Computed values

[DFT-r2SCAN] spinel CoNi2S4: density of states N(E) averaged over approximately E_F ± 0.4 eV = 0.485 states/eV per atom
[DFT (LDA)] InS, sheet, -0.75% uniaxial strain in its plane, at right angles to a shortest lattice vector: m_e* = 0.23 m_e
[DFT-PBEsol] KBiGe2O6 [I-42m]: m_e* = 0.58 m_e
[DFT-PBE] BaO2SV [Pmm2]: net spin moment = 0.19 μ_B/atom
[DFT-r2SCAN] C2HfTa [P4/mmm]: atomic volume = 11.7 Å^3/atom
[DFT-r2SCAN] thallium indium disulfide (TlInS2) [R-3m]: atomic volume = 24.3 Å^3/atom; vs measured: volume 23.39 Å³/atom (diffraction)
[DFT-PBEsol] Ge5Sn [Imm2], +1.6% equibiaxial strain in (100): unit-cell edge length a = 4.083 Å, b-axis length = 12.55 Å, length of lattice vector c = 5.927 Å, density ρ = 5.268 g cm⁻³, mean nearest-neighbour distance = 2.514 Å, shortest bond length from Ge to its first coordination sphere = 2.491 Å
[MACE-MPA-0 (machine-learned potential)] O6RuSr2Zr [I4/m], +0.5% axial strain in the [100] direction: atomic volume = 13.5 Å^3/atom
[DFT-r2SCAN] ordered Sc0.8In0.2N [R-3m]: atomic volume = 11.7 Å^3/atom
[DFT-PBEsol] CoCuTi2 [P4/mmm] (remark: doubtful): net spin moment = 0.07 μ_B/atom
[WC] AlPbY [Cmcm]: density of states N(E) averaged over approximately E_F ± 0.2 eV = 0.407 states/eV per atom
[DFT-PBEsol] Sc2O2S [P63/mmc], +0.5% uniaxial strain along [1-100]: m_e* = 0.78 m_e